[DFT-r2SCAN] α-KHF2 (space group I4/mcm): calculated smallest direct band-gap energy E_g,dir = 8.05 eV
[DFT (LDA)] AlO(OH) (space group Pmn21): calculated smallest direct band-gap energy E_g,dir = 6.44 eV
[DD-RSH-CAM] orthorhombic CsTmZnTe3 (space group Cmcm), r2SCAN+rVV10 optimized structure (remark: 4f levels left out): calculated smallest direct band-gap energy E_g,dir = 2.52 eV
[RPBE] scheelite-type CaMoO4 (space group I4_1/a): calculated smallest direct band-gap energy E_g,dir = 3.45 eV [expt.: band gap 3.79 eV (tetragonal scheelite, powder, UV-vis diffuse reflectance)]
[PBE0] rhombohedral Sc3CrO6 (space group R-3): calculated smallest direct band-gap energy E_g,dir = 5.83 eV
[vdW-DF-cx] pyrite-type ZnS2: calculated smallest direct band-gap energy E_g,dir = 1.55 eV
[DD-r2SCANH with spin-orbit coupling] monoclinic Ga4SnS7 (space group Pc), geometry: r2SCAN: calculated smallest direct band-gap energy E_g,dir = 3.99 eV [expt.: band gap 3.1 eV (monoclinic)]
[PBE0] chalcopyrite MgSiP2 (space group I-42d): calculated smallest direct band-gap energy E_g,dir = 2.66 eV [expt.: band gap 2.34 eV (chalcopyrite, UV-vis-NIR transmittance)]
[B3LYP] Rb2AgVS4 (space group Fddd), on the r2SCAN+rVV10 structure: calculated smallest direct band-gap energy E_g,dir = 2.85 eV
[QSGW with the vertex] trigonal CaZn2P2 (space group P-3m1), geometry: r2SCAN: calculated smallest direct band-gap energy E_g,dir = 2.21 eV
[r2SCAN0] LaCuOS (space group P4/nmm), on the r2SCAN structure: calculated smallest direct band-gap energy E_g,dir = 3.84 eV [expt.: optical gap 3.1 eV (reflectivity)]
[LC-ωPBE] perovskite CsCaCl3, r2SCAN+rVV10 optimized structure: calculated smallest direct band-gap energy E_g,dir = 12.41 eV
[HSE06+D3] calcite-type FeCO3 (remark: D3 may have made this false): calculated smallest direct band-gap energy E_g,dir = 3.73 eV
[r2SCANh] SrMgSnSe4 (space group Fdd2), on the r2SCAN+rVV10 structure: calculated smallest direct band-gap energy E_g,dir = 2.97 eV
[B3LYP] pyrite-type NiS2: calculated smallest direct band-gap energy E_g,dir = 2.52 eV
[vdW-DF-cx] ZrSiO4 (space group I41/amd): calculated smallest direct band-gap energy E_g,dir = 4.96 eV
[DD-r2SCANH] iron pyrite (FeS2), geometry: r2SCAN: calculated smallest direct band-gap energy E_g,dir = 1.57 eV
[DFT-PBEsol] monoclinic Ba3Ta2Se9 (space group P2_1/c): calculated smallest direct band-gap energy E_g,dir = 1.08 eV [expt.: band gap 1.6 eV (monoclinic Ba3TM2Se9 type, powder, 298 K, UV-vis diffuse reflectance)]
[r2SCAN0] rhombohedral AgBiP2Se6 (space group R-3), r2SCAN+rVV10 optimized structure: calculated smallest direct band-gap energy E_g,dir = 2.88 eV [expt.: smallest direct gap 1.67 eV (at 20 K, by thermoreflectance, on a thin flake)]
[HSEsol] hexagonal CaZnOS (space group P6_3mc): calculated smallest direct band-gap energy E_g,dir = 3.99 eV [expt.: band gap 3.7 eV (experimental value quoted from Sambrook et al. 2007)]
[r2SCAN0] stannite Cu2CdSnSe4 (space group I-42m): calculated smallest direct band-gap energy E_g,dir = 1.58 eV [expt.: band gap 0.96 eV (tetragonal)]
[G0W0 from r2SCAN] ZnSc2S4 thiospinel, geometry: r2SCAN: calculated smallest direct band-gap energy E_g,dir = 2.13 eV [expt.: band gap 2.1 eV (spinel)]
[HISS] Ag7PbP3S12 (space group P21/c), on the r2SCAN structure: calculated smallest direct band-gap energy E_g,dir = 3.05 eV
[G0W0 from PBE] orpiment (As2S3) (space group P21/c), on the r2SCAN+rVV10 structure: calculated smallest direct band-gap energy E_g,dir = 3.01 eV [expt.: As2S3 (phase not stated): smallest direct gap 2.9 eV (single crystal, 10 K, strong direct-transition edge, optical absorption)]
[DFT-r2SCAN] orthorhombic VOCl (space group Pmmn): calculated smallest direct band-gap energy E_g,dir = 0.92 eV [expt.: optical gap 2.1 eV (roughly, at an unstated temperature, by optical absorption, on thin flakes)]
[LAK] orthorhombic RbSb (space group P2_12_12_1): calculated smallest direct band-gap energy E_g,dir = 0.78 eV [expt.: band gap 0.88 eV]
[BEEF-vdW] Cs2W3O9(TeO3) (space group P63): calculated smallest direct band-gap energy E_g,dir = 2.96 eV
[G0W0 from r2SCAN] double perovskite Ba2MgWO6 (space group Fm-3m), geometry: r2SCAN: calculated smallest direct band-gap energy E_g,dir = 4.92 eV
[SCAN] SrGa2S4 (space group Fddd): calculated smallest direct band-gap energy E_g,dir = 3.23 eV
[r2SCANh] trigonal Rb3Sb2Br9 (space group P-3m1): calculated smallest direct band-gap energy E_g,dir = 2.52 eV [expt.: optical gap 2.48 eV]
[DFT-HSE06] B4C (space group Cm), on the r2SCAN structure: calculated smallest direct band-gap energy E_g,dir = 4.15 eV [expt.: B4C (rhombohedral, R-3m): band gap 2.1 eV (298 K, listed as direct)]
[revPBE] Gd3Ga5O12 garnet: calculated smallest direct band-gap energy E_g,dir = 3.13 eV [expt.: band gap 5.7 eV (garnet, 298 K)]